Computed values

MgZn3Se2Te2 (Cmmm) was studied in BEEF-vdW, where its formation energy equals -0.40 eV per atom.

Within PET-OMat-S (machine-learned potential), Ta2WMo6 (C2/m) is found to have a formation energy of -0.10 eV per atom.

Within r2SCAN meta-GGA, Hf2NbFe4Ge4 (Immm) (remark: doubtful) is found to have a formation energy of -0.30 eV per atom.

NbTiSnS6 (P3m1) was studied in PET-OMAD-S (machine-learned potential) (remark: doubtful: it includes the strain energy of another functional's geometry), where its formation energy equals -0.93 eV per atom.

W2Pd2AgAu (Imma) was studied in OFR2 (remark: doubtful: it includes the strain energy of another functional's geometry), where its formation energy equals -0.03 eV per atom.

Cu3AsSe4 (P-43m) was studied in PET-OMat-S (machine-learned potential), where its formation energy equals -0.15 eV per atom. When Cu3AsSe4 (I-42m) is measured, the formation enthalpy is -150 kJ/mol, or -0.19 eV per atom (at 298 K, by electromotive force measurements).

Within HSE06 hybrid DFT, NiPdAu2In (P3m1) is found to have a formation energy of -0.09 eV per atom.

Within PET-OMAD-S+D3(BJ) (machine-learned potential), In5Ga3Te8 (P3m1) is found to have a formation energy of -0.21 eV per atom.

TaS2 (Pa-3) was studied in optB86b-vdW (remark: doubtful: it includes the strain energy of another functional's geometry), where its formation energy equals -0.80 eV per atom. In experiments on TaS2 (P63/mmc), the formation enthalpy is -354 kJ/mol (powder, Kubaschewski's thermochemical tables).

Within PET-OMat-S (machine-learned potential), Rb2LiAgBr2Cl2 (Pmm2) is found to have a formation energy of -1.56 eV per atom.

Mo3NbSe8 (P-6m2) was studied in MS-PBEl (remark: doubtful: it includes the strain energy of another functional's geometry), where its formation energy equals -0.65 eV per atom.

Ag7In (Fmmm) was studied in TPSS (remark: doubtful: it includes the strain energy of another functional's geometry), where its formation energy equals -0.04 eV per atom.

Within RPA@PBEsol, Sc2InS (R-3m) (remark: doubtful: it includes the strain energy of another functional's geometry) is found to have a formation energy of -1.27 eV per atom.

KAuSe2 (P4/mbm) was studied in r2SCAN meta-GGA, where its formation energy equals -0.71 eV per atom.

Within r2SCAN meta-GGA, Ag2Ga2SSe3 (P1) (P1-ordered, unlike-pair fraction 58%) is found to have a formation energy of -0.49 eV per atom.

Within r2SCAN meta-GGA, Co2Ag3Cu3 (Amm2) is found to have a formation energy of 0.24 eV per atom.

Within MS-PBEl, Sr2AuAl (R3m) is found to have a formation energy of -0.50 eV per atom.

Zn4ScAlO7 (P63/mmc) was studied in r2SCAN meta-GGA, where its formation energy equals -2.40 eV per atom.

Within PET-MAD-S 1.6+D3(BJ) (machine-learned potential), Au2InGaS4 (I-42m) is found to have a formation energy of -0.45 eV per atom.

SmLa2O4Cl (P4/mmm) was studied in SOGGA, where its formation energy equals -3.18 eV per atom.

Zr4Co4AlSn (C2/m) was studied in DFT (PBEsol), where its formation energy equals -0.47 eV per atom.

Pt2NiAgAl8 (P2/m) was studied in DFT (PBEsol), where its formation energy equals -0.41 eV per atom.

Cs5AuAsP (R-3m) (R-3m-ordered, unlike-pair fraction 100%) was studied in HSE06 hybrid DFT, where its formation energy equals -0.38 eV per atom.

HfTaZr (I4mm) was studied in DFT (PBEsol), where its formation energy equals 0.14 eV per atom.

Within r2SCAN meta-GGA, SbGa3N2P2 (P3m1) is found to have a formation energy of -0.03 eV per atom.

CrSiSe3 (R-3) was studied in rev-vdW-DF2, where its formation energy equals -0.44 eV per atom.

K3Ni2ZnF9 (P63/mmc) was studied in PBE+U, where its formation energy equals -2.71 eV per atom.

In5GaTe8 (I-4) was studied in WC (remark: doubtful: it includes the strain energy of another functional's geometry), where its formation energy equals -0.22 eV per atom.

Sc4AgZn2In (R-3m) was studied in SOGGA, where its formation energy equals -0.37 eV per atom.

TiIrCu4 (F-43m) was studied in AM05, where its formation energy equals -0.18 eV per atom.

YRu2Cd3 (P6/mmm) was studied in r2SCAN meta-GGA, where its formation energy equals 0.12 eV per atom.

Cu3SbS4 (P-43m) was studied in revTPSS, where its formation energy equals 0.09 eV per atom. Experiment gives Cu3SbS4 (I-42m) a formation enthalpy of -248 kJ/mol (powder, 298 K, EMF).